Task: estimate the AMSET without the carriers' screening of phonons (r²SCAN's bands fitted to HSE06's, with spin-orbit coupling) result for Y$_5$ScN$_6$ (space group C2/m, #12).
Answer: POP share of the total hole scattering rate at 900 K (pure crystal) 98 %, AMSET p-type PF_best/PF_worst at 900 K and the optimal doping for the best axis 1.1, AMSET best-axis power factor S²σ at optimal hole doping at 900 K 21.3 μW/(cm K²), p-type conductivity at p = 10¹⁹ cm⁻³ and 900 K (AMSET) 18 S/cm and hole mobility at p = 10¹⁹ cm⁻³ and 900 K (AMSET) 11 cm2/V·s

Q: What does r²SCAN+DMFT at 600 K with no U on the anions give for ilmenite-type NiTiO$_3$ (double counting: following, bands: r2scan, kelvin: 600, wavelength: 633)?
A: The paramagnetic-phase gap from DMFT optics is 3.2 eV, the reflectivity at 633 nm (DMFT) is 17 %, the absorption coefficient at a wavelength of 633 nm from dynamical mean-field theory is 0.0 per μm, the E(α = 5 μm⁻¹) in DMFT (insulator) is 3.2 eV and the solar absorptance α$_s$ of the 200 nm insulating film (DMFT) is 4 %.

Q: What does DFT-PBEsol give for YNi$_2$CuBe$_2$ (space group Cmmm, #65)?
A: The lowest Drude plasma frequency in any crystal direction is 3.74 eV, the maximum directional plasma frequency ω$_p$,max is 7.36 eV, the a-axis plasma energy ħω_p is 3.74 eV, the plasma frequency for light polarized along b is 3.80 eV, the ω$_p$ (E ∥ c) is 7.36 eV and the square root of the Fermi-surface average of v_F² is 5.27 10⁵ m/s.

Q: What does r²SCAN, for the best-conducting or the mean polarisation give for Y$_3$Cu$_2$O$_6$ (space group I4/mmm, #139)?
A: The threshold energy for interband transitions to give ε″ = 1 (most conductive or averaged polarisation) is 2.49 eV and the lowest plasmon energy (best-conducting or mean polarization) is 1.61 eV.

Task: estimate the DFT-r2SCAN result for a (010) slab of NdYO$_2$(O$_2$) (space group Cm, #8).
Answer: specific surface energy 1.31 J/m2

Task: estimate the DFT-r2SCAN result for a (213)-oriented CaLaAgSe$_2$S surface (space group Pnma, #62).
Answer: specific surface energy 0.65 J/m2

Q: What does DFT-r2SCAN give for Sc$_2$GaSi (space group Amm2, #38)?
A: The density is 4.10 g/cc, the decomposition energy ΔE$_d$ (compound minus competing phases) is -11 meV/atom, the cohesive energy E$_c$ is 4.68 eV atom⁻¹ and the density of states at the Fermi energy is 0.61 per eV per atom.

Q: What does DFT-r2SCAN give for Re4Os4Ge13 (space group C2/c)?
A: The formation energy per atom is 0.04 eV atom⁻¹.

Task: estimate the DFT-HSE06 result for (OF2)(SF6) (space group P21).
Answer: computed smallest valence-to-conduction band separation at the same k-point 6.31 eV

Q: What does DFT-r2SCAN give for La$_3$Ni$_2$N$_3$ (space group I4/mmm, #139)?
A: The elastic shear modulus is 51 GPa and the elastic modulus is 135 GPa.

Task: estimate the DFT-HSE06 result for pyrite-type PtN$_2$.
Answer: formation energy per atom 0.45 eV atom⁻¹

Task: estimate the Boltzmann equation in r²SCAN+rVV10 result for K$_3$NaMg$_2$Si$_2$O$_8$ (space group Pca2$_1$, #29) (temperature: 300).
Answer: r2SCAN Boltzmann-equation mean phonon linewidth relative to frequency at room temperature 6.40 % and proportion of κ$_L$ due to wave-like phonon tunnelling at room temperature (Boltzmann equation, r2SCAN) 76.00 %

Task: estimate the DFT-HSE06 result for CuAuAs$_2$Te$_2$ (space group P2$_1$/c, #14).
Answer: computed smallest valence-to-conduction band separation at the same k-point 0.86 eV

Task: estimate the DFT-r2SCAN result for the (114) surface of Nb3W (space group Cmme).
Answer: specific surface energy 2.50 J/m2

Q: What does r²SCAN+rVV10 give for ordered Hg$_{0.5}$Zn$_{0.5}$Te (space group I-42d, #122)?
A: The density is 6.94 g/cc, the decomposition energy ΔE$_d$ (compound minus competing phases) is 3 meV/atom and the cohesive energy E$_c$ is 2.20 eV atom⁻¹.

Task: estimate the DFT-r2SCAN result for CF-type CaAl$_2$O$_4$.
Answer: average volume per atom 9.4 A^3/atom
Experimentally, CaAl2O4 (P21/c) has a volume of 12.73 Å³/atom (diffraction).

Task: estimate the the Bethe-Salpeter equation for an X-ray absorption spectrum (on r²SCAN's bands) result for (NS$_2$)(AsF$_6$) (space group C2/m, #12).
Answer: N K-edge XANES first-peak cross section (BSE) 9.15 Mb

Q: What does DFT-HSE06 give for MgSnO$_2$F$_2$ (space group Pmma, #51)?
A: The computed electronic band gap is 3.97 eV.

Q: What does r²SCAN+rVV10 give for Sn$_3$S$_4$ (space group C2/m, #12)?
A: The magnetic moment is 0.00 μB/atom.

Task: estimate the the Boltzmann equation for a metal (r²SCAN, scaled by Ziman's formula, with PBEsol's spin-orbit correction) result for WMo$_2$Tc$_3$Al (space group P4/mmm, #123) (spin-orbit: if heavy).
Answer: electrical resistivity due to phonon scattering at 77 K in the Ziman approximation, using r2SCAN with any correction for spin-orbit interaction 2.50 μΩ cm

Task: estimate the DFT-r2SCAN result for a (02-21)-oriented La$_2$GaAlO$_6$ surface (space group R-3, #148).
Answer: specific surface energy 1.49 J/m2

Task: estimate the DFT-r2SCAN result for BaZnGa (space group P-6m2) (remark: the magnetic order is undecided).
Answer: magnetic moment 0.07 μB/atom

Q: What does DFT-r2SCAN give for Cu$_3$Zn$_2$Ga (space group P4/mmm, #123)?
A: The density is 8.54 g/cc, the decomposition energy ΔE$_d$ (compound minus competing phases) is 40 meV/atom, the cohesive energy E$_c$ is 2.99 eV atom⁻¹ and the density of states at the Fermi energy is 0.22 per eV per atom.

Task: estimate the r²SCAN+rVV10 result for the (311) surface of MgZnSb4 (space group F222) (remark: may be polar).
Answer: specific surface energy 0.55 J/m2

Task: estimate the r²SCAN, for the best-conducting or the mean polarisation result for Ti2O2N (space group Immm).
Answer: threshold energy for interband transitions to give ε″ = 1 (most conductive or averaged polarisation) 0.79 eV and lowest plasmon energy (best-conducting or mean polarization) 1.87 eV

Task: estimate the DFT-r2SCAN result for Ti$_2$Ta$_3$Ge$_3$ (space group P6$_3$/mcm, #193).
Answer: magnetic moment 0.00 μB/atom

Task: estimate the Boltzmann equation in PET-MAD, on a structure that the potential relaxed and DFT didn't result for Tl$_2$TeO$_6$ (space group P321, #150) (temperature: 300, grain: 50).
Answer: fractional contribution of the wave-like channel to κ$_{ph}$ at room temperature from the BTE using a machine-learning potential (MLP) 13.05 %, fractional four-phonon scattering rate Γ$_4$/Γ$_{tot}$ of heat-carrying phonons at room temperature from the Boltzmann transport equation (BTE) using an ML interatomic potential 5.0 %, MLIP-BTE mean free path Λ$_{50}$ at 50% thermal conductivity accumulation at room temperature 31.9 nm, κ$_{ph}$(300 K) along a from Boltzmann transport with a machine-learned force field 2.46 W/(m·K), b-axis lattice thermal conductivity at room temperature (machine-learned interatomic potential, phonon BTE) 2.46 W/(m·K) and lattice thermal conductivity along [001] at room temperature obtained by solving the BTE with MLIP force constants 2.87 W/(m·K)

Q: What does DFT-r2SCAN give for a (100) slab of Cs$_2$WO$_3$(TeO$_3$) (space group P2$_1$/m, #11)?
A: The IP is 4.57 eV.

Q: What does DFT-HSE06 give for LuAlO$_3$ perovskite?
A: The computed smallest valence-to-conduction band separation at the same k-point is 7.76 eV.

Task: estimate the DFT-r2SCAN result for ScZr$_2$C$_3$ (space group C2/m, #12).
Answer: density 5.62 g/cc, decomposition energy ΔE$_d$ (compound minus competing phases) 78 meV/atom, cohesive energy E$_c$ 7.16 eV atom⁻¹ and density of states at the Fermi energy 0.35 per eV per atom

Task: estimate the PBEsol+DMFT at 600 K with no U on the anions, paramagnetic, at long wavelengths result for LiFePtO4 (space group Imma) (double counting: following, bands: pbesol, kelvin: 600, wavelength: 633).
Answer: zero-frequency electronic refractive index n(0) within DMFT 2.32

Q: What does r²SCAN, from the Fermi surface give for Pd$_3$Sb$_2$Te$_2$ (space group R-3m, #166)?
A: The mean plasma energy ħω_p from r²SCAN is 3.84 eV.